Computed values

GaRu2EuAs (I4mm), +0.75% isotropic strain within the (001) plane by MACE-MPA-0 (machine-learned potential) -> average volume per atom 19.2 Å^3/atom
AlWN2 (P3m1), -1.2% isotropic strain within the (0001) plane by PBEsol -> near-Fermi-level density of states (DOS, window half-width ≈ 0.2 eV) 0.648 states/eV per atom, mean carrier speed at the Fermi energy 2.500 10⁵ m/s, elastic strain energy 5.115 meV/atom, average in-plane stress (σxx + σyy)/2 (tensile > 0) -5.760 GPa
HfPtS4 (P2/m), +3% biaxial strain in the (100) plane by LDA -> calculated band gap 0.47 eV
Sc2Ge2Se5 (P-3m1) by GLLB-SC -> me* 0.28 m_0
HfSnS2Se2, sheet, +1.5% biaxial strain in its plane by PBEsol (remark: doubtful) -> vacuum work function 6.16 eV
ordered ReS0.5SeTe0.5 (P3m1) by LDA -> near-Fermi-level density of states (DOS, window half-width ≈ 0.2 eV) 0.793 states/eV per atom, largest single-site spin moment (m_max) 0.000 μB
MgBaLi2P2O8 (P-3m1) by PBEsol -> lowest zone-center optical phonon frequency (negative if imaginary) -180.8 1/cm, direction-averaged optical dielectric constant 2.896, directionally averaged long-wavelength refractive index 1.702, double refraction (ne − no) -0.022
ordered Na0.5Li0.5CuTe (P-3m1) by PBE -> D_calc 5.307 g/cm3, mean distance to the closest neighbouring atom 2.772 Å, lattice constant a 4.376 Å, lattice parameter c 7.777 Å, average Cu-site bond length (3 nearest neighbors) 2.664 Å
Ca4CSeI2 (C2/m) by PBE (remark: doubtful) -> hole effective mass (harmonic mean over directions) 1.999 m_0
2H-tungsten diselenide, +1% isotropic strain within the (0001) plane by GFN1-xTB (tight binding) -> average volume per atom 19.2 Å^3/atom [experimental value: unstrained WSe2 (P63/mmc): volume = 20.26 Å³/atom (diffraction)]
In4GaP5 (Imm2), -2.4% uniaxial strain along [001] by r2SCAN -> average volume per atom 24.4 Å^3/atom
RbBr2I (P4/mmm) by LDA -> calculated band gap 1.15 eV
ordered Ba0.5Ca0.5HfO3 (Imm2) by MACE-MPA-0 (machine-learned potential) -> formation energy -3.50 eV per atom
BiSbN2Cl2 (Cmmm), at 4.5 GPa by PBE -> near-Fermi-level density of states (DOS, window half-width ≈ 0.2 eV) 0.243 states/eV per atom
ordered Ta0.25Nb0.75Se2 (P2/m) by SevenNet-l3i5 (machine-learned potential) -> compression modulus 74 GPa
IrWO5 (Amm2) by r2SCAN -> near-Fermi-level density of states (DOS, window half-width ≈ 0.2 eV) 0.234 states/eV per atom